First-principles data

Calculations on BaO₆V₂ [Pbam, no. 55] with hybrid DFT (HSE06) yield a lowest zone-center optical phonon frequency (negative if imaginary) of 58.97 cm^-1.
Calculations on GaP [P4₂/mnm, no. 136] with DFT (PBEsol) yield an isotropic shear modulus μ (Hill approximation) of 34.45 GPa, a VRH Young's modulus of 90.05 GPa, an energy difference ΔE with respect to the zincblende phase of 87.02 meV atom⁻¹, a Hill-averaged Poisson ratio of 0.307 and a Vickers hardness predicted by an empirical model of 5.202 GPa. Measurements on GaP (F-43m) find a shear modulus of 56.5 GPa, a Poisson's ratio of 0.244 (isotropic average of measured elastic constants) and a Knoop hardness of 8.24 GPa. Measurements on GaP (zincblende, F-43m) find a Young's modulus of 142.9 GPa (isotropic polycrystal average).
Calculations on MoN₄Zn₃ [I4̄2m, no. 121] with DFT-LDA yield a formation energy of -0.63 eV atom⁻¹.
With PET-MAD-S 1.6 (machine-learned potential), we obtain for Br₂Cl₄InLiNa₂ [P1, no. 1] a S-wave velocity of the polycrystalline material of 1.735 km s⁻¹ and a ΘD (elastic) of 192.8 K.
With HISS, we obtain for ClCsF₆ [R3̄m, no. 166] a theoretical VBM–CBM gap of 5.20 eV.
With hybrid DFT (HSE06), we obtain for Rb2Zn2OSeS [Cm] a mean interatomic distance between sulfur and its 3 nearest neighbouring atoms of 2.439 Å and a mean interatomic distance between selenium and its 3 nearest neighbouring atoms of 2.542 Å.
With BEEF-vdW, we obtain for ordered In₀.₇₅Al₀.₂₅As₀.₇₅Sb₀.₂₅ [Pmm2, no. 25] (remark: without LO-TO splitting) a highest-frequency Γ mode without LO–TO splitting of 317 cm^-1.
With DFT-LDA, we obtain for CdPPd₅ [P4/mmm, no. 123] (with the lattice vectors of Pd₅GaP) a N(E) within ~0.2 eV of EF of 0.361 states/eV per atom.